DFT results

With DFT (LDA), we obtain for V$_\text{Sn}$[0] (site 1 of 2) in Ge1 O8 Si1 Sn2 in Cmm2, no. 35 (calculated in a cell of 24 atoms) a mean outward shift of the defect site's first shell of neighbours of 0.067 Å and a largest shift of a host atom of 0.122 Å.

With DFT (r2SCAN), we obtain for Al1 Ga1 Nb6 in Pm$\bar{3}$, no. 200 a lattice constant a of 5.166 Å.

With DFT (PBEsol), we obtain for a (110) slab of Heusler FeCo$_{2}$In (film thickness 4.2 Å) a mean distance to the nearest neighbour of 2.416 Å, a distance between the film's outermost nuclei of 2.974 Å and a shortest distance between two atoms of 2.331 Å.

Calculations on B1 ScSe with DFT (r2SCAN) yield a calculated band gap of 0.0 eV.

Calculations on In2GaAlAs3P in Cm with PBEsol+D3 (remark: doubtful: it includes the strain energy of another functional's geometry) yield an energy of mixing from In2GaAlAs4 and In2GaAlP4 in the Cm structure of 5.139 meV/atom.

Calculations on In$_\text{Ga}$[0] in Ga1 In3 N4 in P$\bar{4}$3m, no. 215 (32-atom host supercell, chemical potentials taken from the elemental phases) with PET-OMat-S (machine-learned potential) yield a defect formation energy of 1.0 eV.

Calculations on V$_\text{Co}$[0] in Co1 Mo1 Ru2 in P4/mmm, no. 123 (32-atom host supercell, chemical potentials taken from the elemental phases) with DFT (PBE) yield a defect formation energy of 2.6 eV.

With DFT (PBEsol), we obtain for rutile-type ZrO2 in P42/mnm a volume of 13 Å³/atom. Experimentally, ZrO2 (P21/c) has a volume of 11.72 Å³/atom (diffraction).